Simulation summary

## Al₄Te₂SeS (#156), -3% biaxial strain in the (0001) plane
r²SCAN+D4 results
volume: 26.2 Å³ per atom

## TaNb2C3 (C2/m), C2/m order with 44% unlike pairs
DFT-r2SCAN results
volume: 11.2 Å³ per atom

## ZnSnN₂ (zinc tin nitride) (#29)
DFT-PBE results
volume: 14.1 Å³ per atom

## NiAs-type PtSn, -1% uniaxial strain along [0001]
PET-MAD-S 1.6 (machine-learned potential) results
volume: 20.2 Å³ per atom
measured: unstrained PtSn (P63/mmc): volume 19.81 Å³/atom (diffraction)

## ZrWMo₂N₄ (#10)
DFT-PBEsol results
volume: 10.3 Å³ per atom

## SnZn₃Hf₄O₁₂ (#204), +1.6% uniaxial strain along [110]
PET-OMat-S (machine-learned potential) results
volume: 12.3 Å³ per atom

## TaMoSSe₃ (#156)
rev-vdW-DF2 results
volume: 20.8 Å³ per atom

## La₂WO₆ (#121), +2% biaxial strain in the (001) plane
CHGNet 0.3.0 (machine-learned potential) results
volume: 17.2 Å³ per atom
measured: unstrained La2WO6 (Pmn21): volume 15.04 Å³/atom (298 K, diffraction)

## Al₃PAs₂ (#44), +1% uniaxial strain along [100]
revPBE results
volume: 23.1 Å³ per atom

## CdHgS₂ (#156), P3m1 order with 33% unlike pairs
PET-MAD-S 1.6+D3(BJ) (machine-learned potential) results
volume: 25.4 Å³ per atom

## Ti₃ZrSi₄ (#47)
DFT-PBE results
volume: 15.6 Å³ per atom

## rhombohedral germanium(II) telluride
rev-vdW-DF2 results
volume: 27.5 Å³ per atom
measured: GeTe (Fm-3m): volume 27.16 Å³/atom (diffraction)

## Au (Fm-3m)
DFT-r2SCAN results
volume: 17.6 Å³ per atom
measured: volume 16.96 Å³/atom (diffraction)

## La2GaAl2As (Imm2), +0.8% biaxial strain in the (001) plane
DFT-PBE results
volume: 24.3 Å³ per atom

## In3GaP4 (Cm)
DFT-PBE results
volume: 25.0 Å³ per atom

## ZrSiC₂ (#186)
vdW-DF-cx results
volume: 13.4 Å³ per atom

## AgCuO (Cmcm), +1.5% biaxial strain in the (100) plane
PET-OMat-S (machine-learned potential) results
volume: 14.4 Å³ per atom

## SrHfO₃ (strontium hafnium oxide) (#127)
DFT-PBE results
volume: 13.9 Å³ per atom

## MgCr2O4 (I41/amd), +2% biaxial strain in the (001) plane
rigid-ion Morse (force field) results
volume: 10.7 Å³ per atom
measured: unstrained MgCr2O4 (I41/amd): volume 10.31 Å³/atom (diffraction)

## LiNO₃ (lithium nitrate) (#167)
MACE-MPA-0 (machine-learned potential) results
volume: 10.3 Å³ per atom

## SnPbSeTe (R3m), -2.4% uniaxial strain along [0001]
rev-vdW-DF2 results
volume: 30.6 Å³ per atom

## La₂Co₂O₃Se₂ (#139), spins ferromagnetic
DFT-PBEsol results
volume: 16.0 Å³ per atom
measured: La2Co2O3Se2 (I4/mmm): volume 16.95 Å³/atom (diffraction)

## cubic indium mononitride
MS2 results
volume: 15.5 Å³ per atom
measured: InN (P63mc): volume 15.39 Å³/atom (diffraction)

## YMn₁₆Ga₁₂ (#217)
DFT-PBE results
volume: 14.7 Å³ per atom